Calculated properties

[r2SCAN] Ag1 In1 Mg1 Ni1 (No. 111): mean atomic volume = 16.5 Å^3/atom
[rMS-RPBEl] In1 N2 Zr1 (No. 123): mean atomic volume = 12.8 Å^3/atom
[HSE06] Al5 As4 In1 P2 (No. 156), -0.5% equibiaxial strain in (0001): mean atomic volume = 22.7 Å^3/atom
[HSE06] P2 Ru2 S1 Se1 (No. 2), 64% unlike-species pairs, P1̄ ordering: mean atomic volume = 15.3 Å^3/atom
[rev-vdW-DF2] S2 Te1 Y2 (No. 71): mean atomic volume = 29.7 Å^3/atom
[PBEsol] Cd4 Po2 S1 Se1 (No. 42): mean atomic volume = 31.5 Å^3/atom
[rVV10] C₁₀H₄F₃NO₂S (No. 14), pressurized to 8 GPa: mean atomic volume = 8.6 Å^3/atom; vs experimental value: C10H4F3NO2S (P21/c) at ambient pressure: volume = 11.35 Å³/atom (120 K, diffraction)
[PET-OMat-S (machine-learned potential)] Ge1 In1 Ti2 (No. 123): mean atomic volume = 17.6 Å^3/atom
[PBEsol] rock-salt niobium(IV) carbide (No. 225), -1.6% equibiaxial strain in (110): mean atomic volume = 10.8 Å^3/atom; vs experimental value: unstrained NbC (Fm-3m): volume = 11.16 Å³/atom (diffraction)
[HSE06] Ca3MgO (Pm-3m): mean atomic volume = 24.6 Å^3/atom
[LDA] In1 Mn2 N1 Ru1 (No. 123): mean atomic volume = 11.6 Å^3/atom
[r2SCAN] Be1 Cu1 Hg1 Te3 (No. 44): mean atomic volume = 27.1 Å^3/atom
[MACE-MPA-0+D3(BJ) (machine-learned potential)] C₄H₆Cl₁₀Ge₄ (No. 2), uniaxial strain ε = -1% along [010]: mean atomic volume = 20.8 Å^3/atom
[PBEsol] Ag1 Pd2 Sr2 (No. 15): mean atomic volume = 23.5 Å^3/atom
[PBEsol] Y2Zr6SO (Fm-3m): mean atomic volume = 21.3 Å^3/atom
[r2SCAN+SOC] Ca1 In2 Sb1 (No. 123): mean atomic volume = 27.1 Å^3/atom